Calculated properties

r2SCAN0 predicts that B2 TiCo has an elastic constant C33 of 290 GPa, an elastic constant C44 of 124 GPa and an elastic constant C66 of 124 GPa. When it is measured, the C44 is 68 GPa (rectangular parallelepiped resonance).
hybrid DFT (HSE06) predicts that rutile ZnF2 [P42/mnm] has an elastic constant C33 of 199 GPa, an elastic constant C44 of 37.2 GPa and an elastic constant C66 of 81.2 GPa. As measured, ZnF2 (P42/mnm) has a C33 of 192.2 GPa, a C44 of 39.5 GPa and a C66 of 80.7 GPa.
SCAN gives MnP-type CrAs an elastic constant C33 of 151 GPa, an elastic constant C44 of 106 GPa and an elastic constant C66 of 59.1 GPa.
rVV10 gives 3R-AgGaO$_2$ an elastic constant C33 of 386 GPa, an elastic constant C44 of 15.6 GPa and an elastic constant C66 of 69.7 GPa.
RPBE predicts that CeB6 [Pm-3m] has an elastic constant C33 of 461 GPa, an elastic constant C44 of 70.4 GPa and an elastic constant C66 of 70.4 GPa. Experimentally, it has a C44 of 81 GPa (CsCl-type).
SCAN gives the beryllium telluride BeTe [F$\bar{4}$3m] an elastic constant C33 of 101 GPa, an elastic constant C44 of 52.7 GPa and an elastic constant C66 of 52.7 GPa.
revTPSS predicts that diamond-cubic Ge [Fd-3m] has an elastic constant C33 of 115 GPa, an elastic constant C44 of 60.5 GPa and an elastic constant C66 of 60.5 GPa. In experiments on it, the C44 is 66.66 GPa (single crystal, 298 K).
LAK predicts that half-Heusler HfNiSn [F$\bar{4}$3m] has an elastic constant C33 of 245 GPa, an elastic constant C44 of 73.4 GPa and an elastic constant C66 of 73.4 GPa.
BEEF-vdW gives chalcopyrite CuGaTe2 [I-42d] an elastic constant C33 of 61.4 GPa, an elastic constant C44 of 30.1 GPa and an elastic constant C66 of 30.4 GPa.
revPBE+D3 predicts that intermetallic Mn$_3$Sn [P6$_3$/mmc] has an elastic constant C33 of 256 GPa, an elastic constant C44 of 41.0 GPa and an elastic constant C66 of 77.8 GPa. As measured, it has a C33 of 165.3 GPa (hexagonal kagome, antiferromagnetic, single crystal, 300 K, resonant ultrasound spectroscopy), a C44 of 52 GPa (hexagonal kagome, antiferromagnetic, single crystal, 300 K, resonant ultrasound spectroscopy) and a C66 of 50.8 GPa (hexagonal kagome, antiferromagnetic, single crystal, 300 K, resonant ultrasound spectroscopy).
HSE06+D3 predicts that zinc-blende AlP has an elastic constant C33 of 143 GPa, an elastic constant C44 of 67.4 GPa and an elastic constant C66 of 67.4 GPa.
optB88-vdW gives cubic SrTiO$_3$ [Pm$\bar{3}$m] an elastic constant C33 of 333 GPa, an elastic constant C44 of 114 GPa and an elastic constant C66 of 114 GPa. When SrTiO3 (Pm-3m) is measured, the C44 is 123.6 GPa (single crystal, 293 K, ultrasonic).